Calculated properties

LiLaAg2 (P4/mmm, No. 123), +1.6% uniaxial strain along [110], other dimensions held by PW91 -> average DOS within approximately ±0.2 eV of the Fermi level 0.675 states/eV per atom, average band velocity magnitude at E_F 5.113 10⁵ m/s, strain-induced change in total energy 1.172 meV/atom, uniaxial tensile stress (negative in compression) 0.860 GPa
zinc-blende aluminum phosphide (F-43m, No. 216) by GFN1-xTB (tight binding) -> cell volume per atom 21.5 Å3/atom
Al2NP (R3m, No. 160), -1% uniaxial strain along [1-100] by PBEsol -> mean transverse strain ε_trans 0.265 %
boron nitride (P-6m2, No. 187), -1% biaxial strain in the (0001) plane by rev-vdW-DF2 (remark: without LO-TO splitting) -> highest Γ-point phonon frequency 1406 cm-1; vs experiment: unstrained BN (hexagonal, AA' stacking, P63/mmc): highest zone-centre phonon = 1366 cm⁻¹ (Raman spectroscopy)
PbCdTe2 (P3m1, No. 156), at 2 GPa by HSE06 -> calculated minimum direct energy gap 1.722 eV
CuAlCr2Te6 (R3, No. 146) by PBEsol -> average DOS within approximately ±0.2 eV of the Fermi level 0.508 states/eV per atom, DOS spin polarization near E_F 27.04 %, maximum spin magnetic moment on a single atom 2.749 Bohr magnetons
AlIn5N6 (Amm2, No. 38), at 1 GPa by rev-vdW-DF2 -> cell volume per atom 15.3 Å3/atom
NbP (Fm-3m) by r2SCAN (remark: doubtful: it includes the strain energy of another functional's geometry) -> E − E(Pnma) 258.8 meV/atom
NaLaVO4 (I4mm, No. 107), spins ferromagnetic by revPBE -> net magnetic moment μ 0.11 Bohr magnetons per atom
zirconium silicate (P2/c, No. 13) by PBE -> mass density 4.409 g cm⁻³, mean NN distance 1.824 Å, cell length a 5.317 Å, cell length b 5.379 Å, c-axis length 5.431 Å, ∠(a, c) of the conventional cell 117.3 degrees; vs experiment: ZrSiO4 (zircon, I41/amd): density = 4670 kg/m³
beta-iron monoboride, +2% biaxial strain in the (001) plane by PBE -> net magnetic moment μ 0.60 Bohr magnetons per atom; vs experiment: unstrained FeB (FeB type, Pnma): saturation moment per atom = 0.56 μB (bulk magnetic measurements)
PbSnZnTe3 (P3m1, No. 156) by LDA (remark: doubtful) -> average DOS within approximately ±0.2 eV of the Fermi level 0.133 states/eV per atom
ordered AgI0.5Br0.5 (P4/mmm, No. 123) by r2SCAN -> calculated bandgap 1.05 eV
magnesium chromite (I41/amd, No. 141) by r2SCAN -> net magnetic moment μ 0.00 Bohr magnetons per atom
HfZr2O6 (C2, No. 5), -3% uniaxial strain along [001] by PBE -> strain-induced change in total energy 2.442 meV/atom, uniaxial tensile stress (negative in compression) -0.978 GPa
rock-salt lanthanum monosulfide (Fm-3m, No. 225) by PBE+D3 -> cell volume per atom 25.0 Å3/atom; vs experiment: volume = 24.24 Å³/atom (diffraction)
Sc4Sb2O (I4/mmm) by MACE-MPA-0 (machine-learned potential) (remark: without LO-TO splitting) -> highest Γ-point phonon frequency 472 cm-1
ordered W0.5Mo0.5SSe (P-6m2, No. 187) by GFN1-xTB (tight binding) (remark: doubtful: it relaxed to a cell whose proportions differ from the given one's by over 8%; without LO-TO splitting) -> highest Γ-point phonon frequency 398 cm-1
HfSn3O8 (P-42m), at 4 GPa by r2SCAN -> cell length a 5.012 Å, c-axis length 5.290 Å, mass density 8.280 g cm⁻³, mean NN distance 2.012 Å, minimum distance from Hf to its nearest neighbors 2.071 Å, longest Hf bond length in the first coordination shell 2.071 Å
Cs2PtC2 (P-3m1, No. 164), +3% uniaxial strain along [0001] by PBEsol -> cell length a 5.568 Å, c-axis length 5.354 Å, mass density 5.601 g cm⁻³, mean NN distance 2.230 Å, minimum distance from Cs to its nearest neighbors 3.273 Å, longest Cs bond length in the first coordination shell 3.734 Å; vs experiment: unstrained Cs2PtC2 (P-3m1): a = 5.63, c = 5.229 Å (diffraction)
Hf2ZrSiO8 (Pmm2) by PBE -> ΔE_f -2.98 eV per atom
ordered SnS0.2Se0.8 (R-3m, No. 166) by PBE -> ΔE_f -0.43 eV per atom
Bi3Te2Se (P3m1, No. 156) by LDA -> cell volume per atom 31.4 Å3/atom
ordered In0.5Ga0.5Sb (P3m1, No. 156) by PBE -> ΔE_f -0.13 eV per atom